YSeH (space group P-6m2, No. 187) was studied in r2SCAN, where its volume equals 16.7 Å³ per atom.
CdPb3Se4 (space group I-42m, No. 121) was studied in HSE06, where its volume equals 37.2 Å³ per atom.
Within PBEsol, Cd4Zn2S3Te3 (space group Cm, No. 8) is found to have a volume of 26.8 Å³ per atom.
Sc9Al3N2 (space group P-3m1) was studied in r2SCAN, where its volume equals 18.6 Å³ per atom.
Within r2SCAN, IrSnTe4 (space group C2, No. 5) is found to have a volume of 28.3 Å³ per atom.
TiCo7 (space group Fm-3m, No. 225) (-1.5% (001) biaxial strain) was studied in LDA, where its volume equals 10.2 Å³ per atom.
Within PET-OMat-S (machine-learned potential), HfSc2PdCu2Zn3 (space group Amm2, No. 38) (-0.75% (001) biaxial strain) is found to have a volume of 16.5 Å³ per atom.
KSnAs (space group P63mc, No. 186) was studied in r2SCAN, where its volume equals 31.7 Å³ per atom. As measured, it has a volume of 31.13 Å³/atom (diffraction).
Mg5PdIn (space group P4/mmm, No. 123) was studied in MACE-MPA-0 (machine-learned potential), where its volume equals 21.7 Å³ per atom.
B3NAs2 (space group P3m1, No. 156) was studied in r2SCAN, where its volume equals 11.2 Å³ per atom.
Within PET-MAD-S 1.6 (machine-learned potential), Al8As3Sb5 (space group R3m) is found to have a volume of 27.0 Å³ per atom.
Rb2CaPbBr6 (space group Fm-3m, No. 225) was studied in PBEsol, where its volume equals 38.1 Å³ per atom.
Within r2SCAN, Ti5TaRu6 (space group Cmmm) (-1% biaxial strain in the (100) plane) is found to have a volume of 14.5 Å³ per atom.
Within PET-MAD-S 1.6 (machine-learned potential), ZnHg2STe2 (space group P3m1, No. 156) is found to have a volume of 30.0 Å³ per atom.
Within r2SCAN, Ta4Pd (space group I4/m, No. 87) (under an applied pressure of 2.5 GPa) is found to have a volume of 17.2 Å³ per atom.
Within PET-MAD-S 1.6 (machine-learned potential), Ag2GeS3 (space group Cmc21, No. 36) is found to have a volume of 22.3 Å³ per atom. In experiments on it, the volume is 22.06 Å³/atom (diffraction).
Within r2SCAN+D3(BJ), C20H10N4O2 (space group P-1, No. 2) (under an applied pressure of 4 GPa) is found to have a volume of 8.5 Å³ per atom. Measurements on C20H10N4O2 (P-1) at ambient pressure find a volume of 10.30 Å³/atom (296 K, diffraction).
Within MACE-MPA-0 (machine-learned potential), ordered Mg0.375Hg0.625S (space group R3m, No. 160) is found to have a volume of 25.7 Å³ per atom.
Ti6CoAu (space group I4/mmm, No. 139) was studied in r2SCAN, where its volume equals 15.9 Å³ per atom.
Within PET-OMat-S (machine-learned potential), ScZnGa (space group P-62m, No. 189) is found to have a volume of 17.7 Å³ per atom.
W2CrSe4Te2 (space group P3m1, No. 156) (under an applied pressure of 8 GPa) was studied in r2SCAN+rVV10, where its volume equals 19.8 Å³ per atom.
ferroelectric thiourea (CH4N2S) (under an applied pressure of 4 GPa) was studied in r2SCAN+D3(BJ), where its volume equals 8.7 Å³ per atom.
Tl3GaAlSb5 (space group Imm2, No. 44) was studied in PET-MAD-S 1.6 (machine-learned potential), where its volume equals 34.0 Å³ per atom.
Mn2FeAl3 (space group P4/mmm, No. 123) was studied in PBEsol, where its volume equals 12.2 Å³ per atom.
RbIBr6 (space group R-3m, No. 166) was studied in AM05, where its volume equals 39.4 Å³ per atom.
Within PBEsol, MgCu2I4 (space group I-42m) is found to have a volume of 31.4 Å³ per atom.
Within GFN1-xTB (tight binding), WS2 (space group P-6m2, No. 187) (under an applied pressure of 2 GPa) (remark: doubtful: it relaxed to a cell whose proportions differ from the given one's by over 8%) is found to have a volume of 17.0 Å³ per atom. Experimentally, WS2 (R3m) at ambient pressure has a volume of 17.74 Å³/atom (diffraction).
Within PBEsol, CsLaPb2O6 (space group P4/mmm, No. 123) is found to have a volume of 15.5 Å³ per atom.
Within PET-OMAD-S (machine-learned potential), Ga2InPAs2 (space group P3m1, No. 156) is found to have a volume of 23.6 Å³ per atom.
ZrNbTi2V2Ru2 (space group P-4m2, No. 115) was studied in PBEsol, where its volume equals 15.3 Å³ per atom.
La2Ni2O5 (space group Pbam, No. 55) was studied in r2SCAN, where its volume equals 11.9 Å³ per atom.
Within GFN1-xTB (tight binding), Ga5Al2As5Sb2 (space group R3m) is found to have a volume of 24.7 Å³ per atom.